With DFT (PBEsol), we obtain for orthorhombic InGa3N4 in Pmm2 (under 16 GPa) an atomic volume of 11.4 Å^3/atom. Calculations on orthorhombic vanadium monoselenide (VSe) in Pnma with DFT (r2SCAN) yield an atomic volume of 15.9 Å^3/atom. Measurements on VSe (P63/mmc) find a volume of 16.59 Å³/atom (diffraction).